{"formula": "open-framework silicon (Si24)", "sg": "Cmcm", "case": "uniaxial strain ∥ [001]: +1.6%", "xc": "GLLB-SC", "hole mass (harmonic mean over directions) [m_e]": 0.314, "experiment": "unstrained Si (Fd-3m): hole mass 0.5 m_e (single effective mass)"}
{"formula": "Zr3NiGe2Si2", "sg": "Pmm2", "xc": "BEEF-vdW", "volume [Å³ per atom]": 17.4}
{"formula": "BaZrP2", "sg": "R-3m", "xc": "HSE06", "computed band gap [eV]": 0.00}
{"formula": "MgCdGe2O4", "sg": "Pmm2", "xc": "HSE06", "formation energy [eV per atom]": -1.32}
{"formula": "C14H12N2S4", "sg": "P-1", "xc": "r2SCAN+D3(BJ)", "formation energy [eV per atom]": -0.01}
{"formula": "Zn4S2SeTe", "sg": "Ama2", "xc": "HSE06", "energy relative to the I-42m order [meV/atom]": 9.812}
{"formula": "C2H4N4", "sg": "P2_1/c", "case": "0.5 GPa", "xc": "r2SCAN+D3(BJ)", "volume [Å³ per atom]": 9.9, "experiment": "C2H4N4 (P21/c) at ambient pressure: volume 10.71 Å³/atom (200 K, diffraction)"}
{"formula": "PbBiAsSe5", "sg": "P-1", "xc": "r2SCAN", "transverse speed of sound in a polycrystal [km/s]": 1.394, "elastic Debye temperature [K]": 148.0}
{"formula": "barium hexafluorozirconate (BaZrF6)", "sg": "Fm-3m", "case": "biaxial ε_∥ = -1.5%, (110) plane", "xc": "PBEsol", "computed band gap [eV]": 7.08}
{"formula": "C7H8Te", "sg": "P2_1", "xc": "rVV10", "volume [Å³ per atom]": 11.2}
{"formula": "Zr3Ge", "sg": "Pm-3n", "case": "at the lattice parameters of Nb3Ge", "xc": "PBEsol", "bulk modulus [GPa]": 222}
{"formula": "LaAu4Ag", "sg": "F-43m", "xc": "HSE06", "bulk modulus [GPa]": 109}
{"formula": "Sn3Se5Te", "sg": "Cm", "xc": "rev-vdW-DF2", "density of states within about 0.2 eV of the Fermi level [states/eV per atom]": 0.514}
{"formula": "LuPd5Al2", "sg": "I4/mmm", "xc": "PBEsol", "density [g/cm³]": 10.43, "mean distance to the nearest neighbour [Å]": 2.629, "lattice constant a [Å]": 4.060, "lattice constant c [Å]": 14.70, "mean distance from the Lu site to its 12 nearest neighbours [Å]": 2.899, "experiment": "a = 4.089 Å"}
{"formula": "Hg8Ge", "sg": "I4/mmm", "xc": "PET-MAD-S 1.6 (machine-learned potential)", "elastic constant C11 [GPa]": 31.70, "elastic constant C12 [GPa]": 29.64, "elastic constant C13 [GPa]": 31.37, "elastic constant C33 [GPa]": 33.81, "elastic constant C44 [GPa]": -8.20}
{"formula": "In2SnF4", "sg": "I4/mmm", "case": "on the lattice of In2PbF4", "xc": "rev-vdW-DF2", "median energy of the optical transitions [eV]": 4.014}